orthorhombic TaCo5 [Cmmm], antiferromagnetic order between adjacent (100) planes by GAM (remark: doubtful: it includes the strain energy of another functional's geometry) -> total energy with respect to the ferromagnetically initialised solution 211.7 meV per Co atom
monoclinic Cu3SbTe4 [C2/m] by PET-MAD-S 1.6 (machine-learned potential) -> frequency of the lowest Γ-point optical mode (negative values denote imaginary frequencies) 24.37 cm-1
monoclinic Mg2CuHg3O6 [C2/m] by GGA-PBEsol -> density of electronic states g(E) within roughly 0.4 eV on either side of the Fermi level 0.240 states/eV per atom, near-EF spin polarization -80.86 %, largest local spin magnetic moment μ_spin 0.614 μ_B
trigonal Pb6SSe3Te2 [P3m1] by PET-OMAD-S (machine-learned potential) -> shear modulus (VRH average) 22.34 GPa, VRH Young's modulus 57.79 GPa, elastic modulus C11 75.75 GPa, elastic modulus C12 25.07 GPa, elastic modulus C13 39.38 GPa, elastic modulus C33 60.12 GPa
ScNiAl2 [Cmcm], +3.6% uniaxial strain along [100] by N12 -> density of electronic states g(E) within roughly 0.2 eV on either side of the Fermi level 0.502 states/eV per atom
orthorhombic RuIr [Pmma] by BEEF-vdW -> average volume per atom 14 Å^3/atom
orthorhombic LiSbS2 [Pnma], under 3 GPa pressure by GLLB-SC -> calculated direct gap Eg,dir 2.961 eV
rhombohedral PtNi [R-3m], without spin polarization by GGA-PBEsol -> lattice parameter a 2.678 Å, c 12.47 Å, density 16.32 g cm⁻³, mean NN distance 2.591 Å
α-Ti [P63/mmc] by r2SCAN-L -> average volume per atom 17 Å^3/atom; vs experiment: volume = 17.66 Å³/atom (diffraction)
tetragonal Hg4SSe2Te [P4mm] by GGA-PBEsol -> density 9.858 g cm⁻³, mean NN distance 2.763 Å, lattice parameter a 4.050 Å, c 11.50 Å, average distance from the Hg site to its first coordination shell 2.854 Å
monoclinic Fe3Pd8 [C2/m] by SevenNet-l3i5 (machine-learned potential) -> average volume per atom 15 Å^3/atom
Li2Tl2SiS6 [Cc] by GGA-PBEsol -> compression modulus 26 GPa
tetragonal LaFeO3 [P4mm] by r2SCAN+rVV10 -> ΔHf -2.8 eV/atom; vs experiment: LaFeO3 (Pnma): formation enthalpy = -1374 kJ/mol, or -2.848 eV/atom (298 K)
rhombohedral Cd4La3YPd8 [R-3m] by GGA-PBEsol -> calculated energy gap 0.0 eV
cubic ZrNbF6 [Fm-3m] by SCAN (remark: doubtful: a missing or small moment may come from starting with too little spin, or none) -> density of electronic states g(E) within roughly 0.2 eV on either side of the Fermi level 1.149 states/eV per atom
Re5Ga [Cmmm], on the lattice of Mn5Ga by PBEsol+SOC -> density of electronic states g(E) within roughly 0.2 eV on either side of the Fermi level 0.588 states/eV per atom
B2 TiRu [Pm-3m], strained +6.75% in shear between [110] and [001] by SCAN -> spectral reflectance at 589 nm 59.27 %, n at 589 nm 5.598, Im(ñ) at 589 nm 3.382, n at 193 nm 0.890, Im(ñ) at 193 nm 2.930
trigonal PbCdSe2 [P3m1], under 2 GPa pressure by DFT-LDA -> harmonic mean of the directional hole effective masses 0.909 m_0
rhombohedral Sc4PtPd2Zn [R-3m] by HSE -> average volume per atom 18 Å^3/atom
hexagonal Sc3O [P6_3/mcm] by HSE12s+SOC -> calculated energy gap 0.0 eV
CuV2O6 [P-1], -1.6% biaxial strain in the (001) plane by PBEsol+U -> largest local spin magnetic moment μ_spin 0.677 μ_B; vs experiment: CuV2O6 (P-1): ordered moment = 0.72 μB (for Cu, assuming one of two possible magnetic structures, extrapolated to 0 K, by neutron diffraction, on a powder)
trigonal NaAlTe2 [P-3m1] by r²SCAN -> harmonic mean of the directional hole effective masses 0.385 m_0, shear modulus (VRH average) 22.27 GPa, VRH Young's modulus 56.09 GPa, elastic modulus C11 84.12 GPa, elastic modulus C12 29.96 GPa
Ir2Ta [Pnma] by SevenNet-0 (machine-learned potential) -> shear modulus (VRH average) 30.95 GPa, VRH Young's modulus 89.63 GPa, polycrystalline Poisson's ratio ν (Hill average) 0.448, polycrystalline longitudinal sound velocity 4.050 km s⁻¹, transverse wave speed cT in a polycrystalline solid 1.244 km s⁻¹, elastic-constant Debye temperature TD 168.7 K
tetragonal ScIrPdB2 [I-4m2] by HSE -> average volume per atom 12 Å^3/atom
MnFe3PtNi3 [Imm2] by PET-OMat-S (machine-learned potential) -> frequency of the lowest Γ-point optical mode (negative values denote imaginary frequencies) 113.3 cm-1
tetragonal PbVNO2 [P4/mmm] by GGA-PBEsol -> density of electronic states g(E) within roughly 0.2 eV on either side of the Fermi level 0.306 states/eV per atom
rhombohedral MgCd2ZnTe4 [R3m], R3m-ordered, unlike-pair fraction 30% by r²SCAN -> ΔHf -0.7 eV/atom
TaTi2Si2C5 [P3m1] by r²SCAN -> ΔHf -0.2 eV/atom
orthorhombic SrCaTiO4 [Cmcm] by rigid-ion Morse (force field) (remark: without LO-TO splitting) -> maximum zone-center phonon frequency (no LO-TO splitting) 886 cm-1
triclinic WNb2 [P-1] by GGA-PBEsol -> average volume per atom 17 Å^3/atom
cubic TiGe [P2_13] by GGA-PBEsol -> ΔHf -0.5 eV/atom
tetragonal CdTiGa2 [P4/mmm] by PET-MAD-S 1.6 (machine-learned potential) -> elastic modulus C44 37.52 GPa, polycrystalline Poisson's ratio ν (Hill average) 0.313, polycrystalline longitudinal sound velocity 4.408 km s⁻¹, transverse wave speed cT in a polycrystalline solid 2.301 km s⁻¹, elastic-constant Debye temperature TD 299.1 K